DFT results

A 2D sheet of SnTi$_2$ZrSe$_8$ (space group No. 10) (2 ML) was studied in rev-vdW-DF2, where its computed band gap equals 0.00 eV.
a Pb$_3$Mg$_2$S$_3$Se$_2$(11$\bar{2}$0) slab (space group No. 166) (8.0 Å thick film) was studied in HSE, where its computed band gap equals 2.56 eV.
When bulk Y2O3 (Ia-3) is measured, the band gap is 5.6 eV (approximate). The (10-11) surface of A-type Y2O3 (space group P-3m1) (22.1 Å film) was studied in HISS, where its computed band gap equals 1.84 eV.
Pt$_8$Ba$_4$AsP$_3$ (space group No. 21) was studied in HSE, where its computed band gap equals 0.00 eV.
ZnHg$_2$SeTe$_2$ (space group No. 8) was studied in HSE03, where its computed band gap equals 0.29 eV.
Mg2Pd3Bi (space group C2/m) was studied in DFT-LDA, where its computed band gap equals 0.00 eV.
SrTeO4 (space group P2/c) was studied in HISS+SOC, where its computed band gap equals 4.87 eV.
Within HSE, a Sb$_6$S$_2$Te$_7$(110) slab (space group No. 12) (8.2 Å thick film) is found to have a computed band gap of 1.04 eV.
Within r²SCAN, the (100) surface of InAl2As3 (space group Pmn21) (12.3 Å film) is found to have a computed band gap of 1.48 eV.
Within DFT-LDA, an Al$_5$Cu(110) slab (space group No. 47) (4.5 Å thick film) is found to have a computed band gap of 0.00 eV.
The (101) surface of Sc4Zn (space group I4/mmm) (12.7 Å film) was studied in HSE12, where its computed band gap equals 0.00 eV.
a Zn$_3$BeS$_4$(100) slab (space group No. 121) (7.8 Å thick film) was studied in GGA-PBEsol, where its computed band gap equals 1.16 eV.
AgNi$_2$Mg$_6$ (space group No. 12) was studied in HSE, where its computed band gap equals 0.00 eV.
Within HSE, TiWHf$_2$O$_8$ (space group No. 71) (remark: doubtful) is found to have a computed band gap of 0.75 eV.
Within HSE, a PtSrGe(001) slab (space group No. 198) (13.2 Å thick film) is found to have a computed band gap of 0.00 eV.
Within HISS+SOC, Ba$_7$Sb$_4$O (space group No. 12) is found to have a computed band gap of 1.65 eV.
Within WC, NbLu$_2$LaO$_7$ (space group No. 63) is found to have a computed band gap of 2.93 eV.
Measurements on Nb3Al (Pm-3n) find a band gap of 0 eV (a metal, no gap). Within MS0, A15 triniobium aluminide (space group No. 223) is found to have a computed band gap of 0.00 eV.
Within r²SCAN, AlRu$_2$Nb (space group No. 123) is found to have a computed band gap of 0.00 eV.
A (001) film of NiHfAs2 (about 13 Å thick (on the ordered crystal's own axes), with Sb for the outermost As) was studied in SCAN+rVV10, where its computed band gap equals 0.00 eV.
Within HSE, the (110) surface of Hf2Pt2GaBi (space group I-42d) (4.5 Å film) is found to have a computed band gap of 0.00 eV.
a ZnCsBr$_3$(001) slab (space group No. 12) (5.8 Å thick film) was studied in HSE, where its computed band gap equals 5.49 eV.
The (110) surface of TiPdCuIn (space group F-43m) (4.4 Å film) was studied in HSE, where its computed band gap equals 0.00 eV.
A (111) film of Mg3Ga (about 12 Å thick) was studied in HSE, where its computed band gap equals 0.00 eV.
a Ta$_3$Ge$_2$(100) slab (space group No. 127) (3.4 Å thick film) was studied in optPBE-vdW, where its computed band gap equals 0.00 eV.
Within HSE12, Al$_2$MnGe (space group No. 63) is found to have a computed band gap of 0.00 eV.
Zn$_4$Hg$_2$S$_2$Te$_3$Se (space group No. 8) was studied in GGA-PBEsol, where its computed band gap equals 0.00 eV.
FeNbTa$_4$ (space group No. 12) was studied in HSE12s, where its computed band gap equals 0.00 eV.
Within HSE, a 2D sheet of CoI$_3$ (space group No. 148) (3 ML) is found to have a computed band gap of 1.73 eV.
an IrYGe(010) slab (space group No. 62) (4.3 Å thick film) was studied in GGA-PBEsol, where its computed band gap equals 0.00 eV.
Within HSE, a film with its surfaces parallel to the (110) planes of GaCuLaCa (thickness ~10 Å, Ba replacing the outermost Ca atoms) is found to have a computed band gap of 0.00 eV.
Within HSE, a Hg$_3$S$_2$Se(010) slab (space group No. 9) (6.3 Å thick film) is found to have a computed band gap of 1.62 eV.